DFT results

| compound | symmetry | system | theory | remark | result | lab value |
|---|---|---|---|---|---|---|
| Ag4BiSb | F-43m | germanium substituting for bismuth, sublattice concentration 1/4 | mBEEF | - | DOS near EF (about ±0.4 eV) 0.390 states/eV per atom | - |
| MgSc2Fe | P4/mmm | (110) surface, 11.0 Å film | hybrid DFT (HSE06) | - | theoretical VBM–CBM gap 0.00 eV | - |
| CdAlSbSe | R3m | Ga substituting for Al, 25% Ga | DD-r2SCANH | doubtful: differences from other cells or methods may come from unequal k-meshes, smearings or other settings | theoretical maximum bandgap in the neighbourhood of the Fermi energy 1.410 eV; theoretical E_LUMO − E_HOMO 1.410 eV | - |
| (010) ordered Mg0.5Cd0.5O surface | Pmmn | 9.0 Å thick | HISS | - | EA 2.60 eV | - |
| K3TiNb2O9 | P-3m1 | neutral oxygen-site vacancy (next to 2 Nb), 30-atom cell, chemical potentials of the pure elements | DFT (r2SCAN) | - | formation energy -0.10 eV | - |
| La3Pd | Cmcm | - | HSE12 | - | DOS near EF (about ±0.4 eV) 1.002 states/eV per atom | - |
| (0001) Ba3MnN3 surface | P63/m | 10.9 Å thick | DFT (r2SCAN) | - | surface energy γ 0.48 J/m^2 | - |
| 4H(b)-TaSe2 | - | chlorine substituting for selenium (site 1 of 2), sublattice concentration 1/24 | HSE06+D3(BJ) | - | substitution energy E_sub -0.41 eV | - |
| Pt4Ni3Sn | I4/mmm | - | PBEsol+DMFT | - | theoretical VBM–CBM gap 0.00 eV | - |
| (010) Sr2YSbO6 surface | P21/c | 11.7 Å thick | DFT-PBEsol | - | ionisation energy 5.71 eV | - |
| ScIn2N3 | Immm | - | SCAN+rVV10 | doubtful: it includes the strain energy of another functional's geometry | E_f -0.70 eV/atom | - |
| ZrTa2WC4 | - | (11-20) slab, thickness of about 8 Å, with substitution of the outermost Ta by Nb | DFT (r2SCAN) | - | DOS near EF (about ±0.2 eV) 0.406 states/eV per atom | - |
| NaBeSb | P4/nmm | - | PET-OMAD-S (machine-learned potential) | - | volume 20.9 Å^3/atom | NaBeSb (P63/mmc): volume 23.10 Å³/atom (diffraction) |
| LaBiO2Se | P21/m | - | r2SCAN+D4 | - | theoretical minimum vertical band gap 2.913 eV | - |
| TiPdGe | P31m | Ru substituting for Ti, 1 in 9 | hybrid DFT (HSE06) | - | DOS near EF (about ±0.4 eV) 0.438 states/eV per atom | - |
| Fr2ThI6 | P-3m1 | (10-10) surface, 14.5 Å film | GAM | - | EA 3.03 eV | - |
| ZrPdAs | P31m | niobium substituting for zirconium, sublattice concentration 1/9 | r2SCAN-L | - | substitution energy E_sub 1.47 eV | - |
| In2Al2BAs4P | Cm | - | PET-OMat-S+D3(BJ) (machine-learned potential) | - | B0 72 GPa | - |
| ordered AlAs0.875Sb0.125 | Cm | neutral aluminum self-interstitial, 48-atom cell, chemical potentials of the pure elements | DFT (r2SCAN) | doubtful | formation energy 3.51 eV | - |
| Sc4Pd2CuGa | R-3m | neutral copper-on-gallium antisite, 32-atom supercell | DFT (r2SCAN) | - | DOS near EF (about ±0.4 eV) 0.617 states/eV per atom | - |
| Cd3Zn3S4Te2 | P3m1 | - | hybrid DFT (HSE06) | - | theoretical maximum bandgap in the neighbourhood of the Fermi energy 1.352 eV; theoretical E_LUMO − E_HOMO 1.352 eV | - |
| (001) ScZr2Bi surface | Cmcm | 8.5 Å thick | DFT (r2SCAN) | - | surface energy γ 1.42 J/m^2 | - |
| (11-20) Sc3O surface | P6322 | 11.1 Å thick | DFT (r2SCAN) | - | theoretical VBM–CBM gap 0.00 eV | - |
| Sc6Ru5Ge | Immm | - | optB88-vdW | doubtful: it includes the strain energy of another functional's geometry | E_f -0.70 eV/atom | - |